Computed values

compound	space group	system	method	remark	result	experiment
AuSb	P63/mmc	-	LAK	-	formation energy from the elements 0.08 eV per atom	-
Co2MoSi3	#115	-	DFT-r2SCAN	without LO-TO splitting	highest phonon wavenumber at q = 0 (without LO–TO splitting) 413 cm-1	-
WZnAl2	#119	under biaxial strain of +2% in the (001) plane	DFT-HSE06	without LO-TO splitting	highest phonon wavenumber at q = 0 (without LO–TO splitting) 329 cm-1	-
YTiB4	P6/mmm	-	DFT-PBEsol	-	basal-plane ρλ 10.11 10⁻¹⁶ Ω m²; c-axis resistivity–mean free path product 14.86 10⁻¹⁶ Ω m²; Poisson's ratio (Hill) 0.122; polycrystalline longitudinal elastic wave velocity vl 9.961 km s⁻¹; polycrystalline transverse sound velocity 6.535 km s⁻¹; Debye temperature (elastic) 991.0 K	-
Be2Cd2SeTe3	#42	-	DFT-PBEsol	-	hole eff. mass (directional harmonic avg.) 0.241 mₑ; Voigt–Reuss–Hill shear modulus 23.15 GPa; aggregate Young's modulus Y (VRH) 60.57 GPa; Poisson's ratio (Hill) 0.308; polycrystalline longitudinal elastic wave velocity vl 3.868 km s⁻¹	-
Ni7Ag	Fm-3m	-	DFT-PBEsol	-	net magnetic moment μ 0.49 μ_B/atom	-
Hf2Mo	#123	-	mBEEF	-	DOS within ~0.2 eV of EF 1.378 states/eV per atom	-
GaAl4NAs4	Imm2	at 6 GPa	GFN1-xTB (tight binding)	-	cell volume per atom 18.2 Å³/atom	-
BeCd3SeTe3	#156	-	DFT-PBEsol	-	compression modulus 46 GPa	-
MgTa3C	Pm-3m	-	PET-MAD-S 1.6 (machine-learned potential)	without LO-TO splitting	highest phonon wavenumber at q = 0 (without LO–TO splitting) 691 cm-1	-
KY2NbO6	R3	-	DFT-HSE06	-	calculated minimum direct band gap 5.399 eV	-
W2Al	I4/mcm	on the lattice of Nb2Al	DFT-r2SCAN	-	c-axis resistivity–mean free path product 10.12 10⁻¹⁶ Ω m²	-
LiGaSeS	#24	under biaxial strain of +1.5% in the (001) plane, other dimensions fixed	DFT-PBEsol	-	static dielectric constant κ 8.5	-
Ga2Al2Te3SSe2	P1	-	DFT-HSE06	-	hole eff. mass (directional harmonic avg.) 0.799 mₑ; mixing energy relative to GaAlS2Se and GaAlTe2Se in the Cm structure 10.31 meV per atom	-
TiZnIn2	#123	-	r2SCAN+rVV10	doubtful: it includes the strain energy of another functional's geometry	formation energy from the elements -0.19 eV per atom	-
Hf2Pt2AlSb	#122	-	r2SCAN+D3(BJ)	-	formation energy from the elements -1.10 eV per atom	-
RuCu3	#65	-	DFT-PBEsol	-	compression modulus 206 GPa	-
Sr3CaNi4C4	#121	-	DFT-r2SCAN	-	cell volume per atom 17.3 Å³/atom	-
Mn9Co2Pt	P-3m1	-	DFT (LDA)	doubtful: it includes the strain energy of another functional's geometry	mixing energy relative to Mn3Co and Mn3Pt in the Pm-3m structure 14.87 meV per atom	-
Cs2SnBrCl3I2	Fmm2	-	DFT (LDA)	-	formation energy from the elements -1.57 eV per atom	-
MoSi2	Cmcm	-	DFT-PBEsol	without LO-TO splitting	highest phonon wavenumber at q = 0 (without LO–TO splitting) 359 cm-1	MoSi2 (I4/mmm): highest zone-centre phonon 440 cm⁻¹ (Raman scattering)
NbWO4	#113	-	DFT-PBEsol	-	frequency of the lowest Γ-point optical mode (negative values denote imaginary frequencies) 109.0 cm-1; basal-plane ρe-ph at 300 K 63.10 μΩ-cm; c-axis resistivity due to electron-phonon scattering at 300 K 167.9 μΩ-cm; λ 0.884; electron mean free path λ (300 K) 3.099 nm	-
TiGaSi	#63	under biaxial strain of +1.2% in the (001) plane	SevenNet-0 (machine-learned potential)	without LO-TO splitting	highest phonon wavenumber at q = 0 (without LO–TO splitting) 324 cm-1	-
Ac2O3	#164	-	DFT-HSE06	without LO-TO splitting	highest phonon wavenumber at q = 0 (without LO–TO splitting) 427 cm-1	-